Computed values

Ga5AlAs4N2 (P3m1) / PET-OMAD-S (machine-learned potential) / lowest optical phonon at the zone centre (negative if imaginary): 38.08 cm⁻¹
Hf4RhIn (P4/mmm), -1.2% biaxial strain in the (001) plane / r2SCAN meta-GGA / calculated band gap: 0.00 eV
ZnSiAs2 (R3m), (11-20) in-plane biaxial strain of +1% / HSE06 hybrid DFT / volume: 22.3 Å³ per atom
Mg4ZnO5 (Immm) / MS2 / calculated smallest direct gap: 3.858 eV
ordered Rb0.5Na2.5P (P3m1) / PET-OMat-S (machine-learned potential) / lowest optical phonon at the zone centre (negative if imaginary): 57.33 cm⁻¹
In2Pb2O5 (P4/mmm) / r2SCAN meta-GGA / lowest optical phonon at the zone centre (negative if imaginary): -161.9 cm⁻¹
Pd5CdP (P4/mmm), on the lattice of Pd5GaP / r2SCAN meta-GGA / resistivity from phonons at 300 K (in the basal plane): 9.934 μΩ cm / resistivity from phonons at 300 K (along c): 8.373 μΩ cm / electron-phonon coupling constant λ: 0.189 / electrons' mean free path at 300 K: 17.16 nm
TaHfTiGe6 (P2), at 1.5 gigapascals / HSE06 hybrid DFT / calculated band gap: 0.00 eV
ordered Mg0.4Cd0.6Se (I-4m2), (001) biaxial strain, ε∥ = +1%, ε⊥ = 0 / DFT (PBEsol) (remark: doubtful) / static dielectric constant: 9.5
fluorite-type SrCl2 (Fm-3m) / DFT (PBEsol) / shear modulus (Hill average): 15.03 GPa / Young's modulus (Hill average): 39.89 GPa / elastic constant C11: 73.03 GPa / elastic constant C12: 21.01 GPa / elastic constant C44: 10.20 GPa / Poisson's ratio (Hill average): 0.327 [experiment: shear modulus = 14.34 GPa (fluorite, 300 K, Hill average of single-crystal constants, pulse ultrasonic elastic constants), C11 = 70.2 GPa (195 K, ultrasonic pulse echo), C12 = 17.3 GPa (195 K, ultrasonic pulse echo), C44 = 9.72 GPa, Poisson's ratio = 0.313 (fluorite, 300 K, Hill average of single-crystal constants, pulse ultrasonic elastic constants)]
HfTi2C2 (R-3m) / RPA@r2SCAN / formation energy: -0.78 eV per atom
GaZnPS (R3m) / PET-OMAD-S (machine-learned potential) / mean lattice thermal conductivity at 300 K: 35.58 W/(m K) / lattice thermal conductivity across the c axis at 300 K: 33.76 W/(m K) / lattice thermal conductivity along the c axis at 300 K: 39.20 W/(m K) / mean lattice thermal conductivity at 300 K with a single isotope of each element: 37.36 W/(m K)